Computed values

rock salt aluminum nitride by HSE -> computed smallest direct gap 7.311 eV; vs lab value: AlN (F-43m): smallest direct gap = 5.93 eV (film, spectroscopic ellipsometry)
rhombohedral BiAlO3 [R3c] by HSE -> computed smallest direct gap 4.224 eV
Ga₇AlP₃As₅ [Cm], [001] axis strained uniaxially by -1.5% by HSE06@PBE -> computed smallest direct gap 1.471 eV
gallium(II) sulfide [P-6m2] by GW (G0W0@PBE) -> computed smallest direct gap 2.652 eV; vs lab value: GaS (P63/mmc): smallest direct gap = 3.05 eV
MgBi2HfO6 [R3] by DFT-LDA -> computed smallest direct gap 3.121 eV
YScIn₂Al₂N₆ [P3m1], [0001] axis strained uniaxially by -0.5% by GGA-PBEsol -> computed smallest direct gap 1.930 eV
Al₂PSb [P3m1], -3% axial strain along [11-20] at fixed cross-section by PBE+D3(BJ) -> computed smallest direct gap 0.223 eV
InAlPAs [R3m], -0.5% biaxial strain in the (0001) plane by PBE0@PBE -> computed smallest direct gap 2.155 eV
zinc blende scandium mononitride by HSE -> computed smallest direct gap 3.652 eV; vs lab value: ScN (rock-salt, Fm-3m): smallest direct gap = 2.1 eV
In3AlO6 [R3], -0.8% biaxial strain in the (0001) plane by LAK -> computed smallest direct gap 3.084 eV
berlinite aluminium phosphate by GGA-PBE -> computed smallest direct gap 5.714 eV
zirconium titanate [Cmmm], +1% biaxial strain parallel to (001) by r2SCANh -> computed smallest direct gap 3.493 eV; vs lab value: unstrained ZrTiO4 (alloy, Pbcn): band gap = 3.65 eV (diffuse reflectance at room temperature)
antimony sulfide, 2D slab, -1% in-plane biaxial strain by BLYP+D3 -> computed smallest direct gap 1.440 eV
InAlO₃ [Imma], in the LaAlO₃ lattice by HSE06@PBE -> computed smallest direct gap 2.752 eV
Cs₂LiSbCl₆ [P4/mmm] by revTPSS -> computed smallest direct gap 0.347 eV
Sc₂AlGaO₆ [R3], +2.4% biaxial strain parallel to (0001) by GGA-PBE -> computed smallest direct gap 3.954 eV